| Crystal | Space group | System | expt. | Method | Remark | Result |
|---|---|---|---|---|---|---|
| ordered GaTe0.375Se0.375S0.25 | Pm | - | - | SevenNet-l3i5+D3(BJ) (machine-learned potential) | without LO-TO splitting | highest phonon wavenumber at q = 0 (without LO–TO splitting) 282 1/cm |
| Te2MoO9 | P4/mmm | - | - | PBE | - | electronic DOS in a window of about ±0.4 eV centered on the Fermi energy 0.196 states/eV per atom |
| Ba2ZrSnO6 | P4/mmm | ε_biax = -2.4% in the (001) plane | - | LDA | - | electron effective mass 0.32 m0 |
| molybdenum diboride | P6_3/mmc | - | MoB2 (phase not stated): formation enthalpy -23 kcal/mol (298 K) | PET-OMat-S (machine-learned potential) | - | formation energy from the elements -0.44 eV/atom |
| La4PbSb2 | I-42d | ε_biax = +2.4% in the (001) plane | - | PBE | - | a-axis lattice constant 10.01 angstrom; c 9.639 angstrom; density ρ 6.921 g/cc; mean nearest-neighbour (NN) spacing 3.243 angstrom; min. La–1NN distance 3.224 angstrom; maximum distance from La to its first-shell neighbors 3.906 angstrom |
| In4GaNAs4 | I4mm | - | - | LDA | doubtful | electronic DOS in a window of about ±0.2 eV centered on the Fermi energy 0.428 states/eV per atom |
| Pb2SbTaS6 | C2/m | - | - | PBE | - | density ρ 6.113 g/cc; mean nearest-neighbour (NN) spacing 2.572 angstrom; a-axis lattice constant 12.00 angstrom; b 7.036 angstrom; c 7.153 angstrom; conventional unit cell angle β 125.1 degrees |
| In2B2PBi3 | Pmm2 | - | - | PBEsol | - | electronic DOS in a window of about ±0.2 eV centered on the Fermi energy 0.392 states/eV per atom |
| La2ScFeO6 | P4/mmm | at a pressure of 9 GPa | - | PBE | - | electronic DOS in a window of about ±0.2 eV centered on the Fermi energy 0.377 states/eV per atom; degree of spin polarisation around EF -78.69 %; maximum spin magnetic moment on a single atom 1.986 μ_B |
| distrontium rhodate | I4/mmm | - | - | r²SCAN | - | magnetic moment 0.15 Bohr magnetons per atom |
| Cd3PAs | Cmme | - | - | r²SCAN | - | electronic DOS in a window of about ±0.2 eV centered on the Fermi energy 0.120 states/eV per atom |
| CuInI4 | P-3m1 | +2.4% biaxial strain in (0001), no Poisson relaxation | - | PBE+D3(BJ) | - | strain energy 6.861 meV/atom; average in-plane normal stress (+ tensile, − compressive) 1.359 GPa |
| Os2Al3 | I4/mmm | - | - | PET-MAD-S 1.6 (machine-learned potential) | - | formation energy from the elements -0.56 eV/atom |
| SbScSeTe2 | - | free-standing 2D crystal | - | HSEsol | - | calculated energy band gap 1.25 eV |
| Al2SbPO8 | P222 | - | - | PBE+D3(BJ) | - | V/N 15.0 A^3/atom |
| Cd4HgS5 | P3m1 | +1.6% uniaxial strain along [0001] | - | PBEsol | - | electron effective mass 0.08 m0 |
| B6N5P | R3 | -3.6% biaxial strain in (0001), no Poisson relaxation | - | GLLB-SC | - | hole effective mass (harmonic mean over directions) 0.774 m0 |
| LiReSbBi | I4/mmm | - | - | MACE-MPA-0 (machine-learned potential) | without LO-TO splitting | highest phonon wavenumber at q = 0 (without LO–TO splitting) 283 1/cm |
| Pb3ZrTi2O9 | Cmmm | at a pressure of 8 GPa | - | r2SCAN+rVV10 | - | calculated energy band gap 2.37 eV |
| La3Re2O10 | C2/m | -2.25% biaxial strain in the (001) plane, other dimensions held | - | PBE | doubtful: the average over energy may be far from the value at the Fermi level itself, and can even change the other way | electronic DOS in a window of about ±0.4 eV centered on the Fermi energy 0.190 states/eV per atom |
| Na2PbNP | P4/mmm | - | - | PBEsol | - | calculated energy band gap 0.00 eV |
| copper | Fm-3m | - | shear modulus 44.1 GPa (fcc, polycrystal, annealed bar), Young's modulus 124 GPa (wire), C11 171 GPa (single crystal, 298 K), C12 122.1 GPa (fcc), C44 75.39 GPa (single crystal, 300 K), Poisson's ratio 0.343 (A1 (fcc)) | GFN1-xTB (tight binding) | - | arithmetic mean of the Voigt and Reuss shear moduli 16.70 GPa; Young's modulus (Voigt–Reuss–Hill average) 46.51 GPa; c11 85.61 GPa; c12 65.51 GPa; c44 23.47 GPa; Voigt-Reuss-Hill Poisson ratio ν_VRH 0.393 |
| Al4P3N | Amm2 | - | - | r2SCAN+rVV10 | doubtful: it includes the strain energy of another functional's geometry | formation energy from the elements -0.74 eV/atom |
| C5Si | P3m1 | ε_biax = +1.5% in the (0001) plane | - | PBEsol | without LO-TO splitting | highest phonon wavenumber at q = 0 (without LO–TO splitting) 1227 1/cm |
| ordered In0.4Al0.6As | I-4m2 | +1.5% [100]/[001] shear strain | - | PBEsol | - | mean nearest-neighbour (NN) spacing 2.496 angstrom; min. Al–1NN distance 2.464 angstrom; maximum distance from Al to its first-shell neighbors 2.490 angstrom |
| tin dioxide | Pbcn | lattice fixed to that of TiO2 | unstrained SnO2 (P42/mnm): electron mass 0.3 m_e (density-of-states) | LDA | - | electron effective mass 0.25 m0 |
| AgNa4Cl5 | Immm | ε_biax = -3% in the (001) plane | - | PBEsol | - | maximum distance from Cl to its first-shell neighbors 2.802 angstrom; out-of-plane strain ε⊥ for the (001) orientation 2.909 % |
| PtNiCu2 | C2/m | at a pressure of 1.5 GPa | - | EAM (force field) | without LO-TO splitting | highest phonon wavenumber at q = 0 (without LO–TO splitting) 290 1/cm |
| Sr3PbF8 | Pm-3m | - | - | PBE | - | wavenumber of the lowest-lying optical phonon at the Brillouin zone centre (negative if imaginary) 81.41 1/cm; ε∞ (isotropic average) 2.474; n∞ (orientational average) 1.573; Δn (ne − no) 0.000 |
| Al3PAsSb | Cm | ε_biax = +1.5% in the (001) plane | - | SevenNet-l3i5 (machine-learned potential) | - | strain energy 3.380 meV/atom; average in-plane normal stress (+ tensile, − compressive) 1.447 GPa |
| SnGaSbTe4 | - | free-standing 2D crystal | - | SevenNet-0 (machine-learned potential) | - | formation energy from the elements -0.22 eV/atom |
| Sn3Sb4 | P63/m | at 4.5 GPa | - | PBEsol | - | V/N 24.8 A^3/atom |